Computed values

* ordered Sn0.5Ge0.5N(0 1 0) surface in Ima2, #46, 7.8 Å film: DFT-PBE ionization potential 4.66 eV
* ordered ZrSe1.5S0.5 in Cm, #8, 2D sheet, 2 layers: optB86b-vdW ionization potential 5.77 eV
* SnGeSSe3 in Pm, #6, 2D sheet, 1 layer: DFT-HSE06 (remark: doubtful) ionization potential 6.28 eV
* SnGe2Sb6Te12, 2D sheet: PW91 ionization potential 4.96 eV
* Mg3Zn2O5 in Immm, (001) surface, 22.5 Å film: DFT-PBEsol ionization potential 4.31 eV
* yttrium thallium bromide YTlBr4 in Cmmm, #65, (0 1 0) face, 5.2 Å film: DFT-PBE ionization potential 6.30 eV
* GeS (germanium(II) sulfide), point defect Te_S in a sheet, 1 in 16: DFT (LDA) ionization potential 4.65 eV
* ordered Mg0.5Zn0.5Te(11-20) surface in R3m, #160, 8.8 Å film: DFT-PBEsol ionization potential 5.55 eV
* Nb2O5 (diniobium pentoxide) in Pmmn, #59, (0 1 0) face, 6.4 Å film: DFT-PBEsol ionization potential 5.85 eV; vs expt.: Nb2O5 (phase not stated): ionisation energy 7.79 eV
* GeBiSbTe4 in R3m, #160, 2D sheet, 2 layers: DFT-PBEsol (remark: doubtful) ionization potential 4.78 eV
* rhombohedral germanium(II) telluride(11-20) surface, 10.4 Å film: DFT-PBEsol ionization potential 4.73 eV
* Ge4STe2Se, 2D sheet: revTPSS ionization potential 4.13 eV
* LiNbO3-type zinc metagermanate(11-20) surface in R3c, #161, 7.5 Å film: PBEsol+D3 ionization potential 6.86 eV
* SrZnO2 in Pnma, (001) surface, 16.9 Å film: HSE06@PBE ionization potential 6.71 eV
* AlBN2(11-20) surface in P3m1, #156, 4.3 Å film: DFT-PBE ionization potential 4.91 eV
* α-quartz SiO2 in P3121, (0001) surface, 11.0 Å film: DFT-PBEsol ionization potential 8.39 eV; vs expt.: SiO2 (amorphous): ionisation energy 9.4 eV
* tetragonal barium tin tetrafluoride, 2D sheet, 1 layer: rev-vdW-DF2 ionization potential 5.77 eV
* SrZn2Sb2 in P-3m1, (11-20) surface, 4.6 Å film: DFT-PBEsol ionization potential 4.38 eV
* GeBiSbSe4, sheet: DFT-PBEsol (remark: doubtful) ionization potential 5.62 eV
* Ta2O5 (ditantalum pentoxide) in Cmmm, #65, (0 1 0) face, 6.6 Å film: DFT-r2SCAN ionization potential 5.88 eV
* aluminum indium gallium selenide AlIn3Ga2Se6, 2D sheet: PBE+D3 (remark: doubtful) ionization potential 5.82 eV
* HfZrS2Se2 in Cm, sheet, 1 layer: DFT-r2SCAN (remark: doubtful) ionization potential 6.20 eV
* In2GaPAs2(0 1 0) surface in Cm, #8, 8.3 Å film: WC ionization potential 4.99 eV
* HgMg3S2Se2(11-20) surface in P3m1, #156, 6.2 Å film: r2SCAN+D3(BJ) ionization potential 6.12 eV
* CuPt-ordered Ga0.5Al0.5As(11-20) surface, 6.0 Å film: DFT-PBEsol ionization potential 5.21 eV
* Al2AsSb in R3m, (11-20) surface, 4.2 Å film: DFT-PBEsol ionization potential 5.43 eV
* InSb (indium monoantimonide), (1 1 0) face, 13.8 Å film: DFT-HSE06 ionization potential 4.89 eV; vs expt.: ionisation energy 4.77 eV (single crystal, (110) face, photoelectric threshold)
* orthorhombic stannous selenide in Pnma, #62, 2D sheet, 2 layers: DFT (LDA) ionization potential 4.64 eV; vs expt.: SnSe (orthorhombic (GeS-type, Pnma)): ionisation energy 4.92 eV ((100) face, XPS secondary cut-off)
* α-quartz beryllium difluoride(0001) surface in P3121, #152, 7.0 Å film: DFT-PBEsol ionization potential 9.66 eV
* intermetallic ThPdSn(1 1 0) surface in F-43m, #216, 9.5 Å film: DFT-HSE06 ionization potential 3.65 eV
* Al2Si2O7(0 0 1) surface in C2/c, #15, 13.2 Å film: optB88-vdW ionization potential 7.12 eV
* rubidium oxide RbO in Immm, #71, (1 0 0) face, 8.3 Å film: WC ionization potential 1.93 eV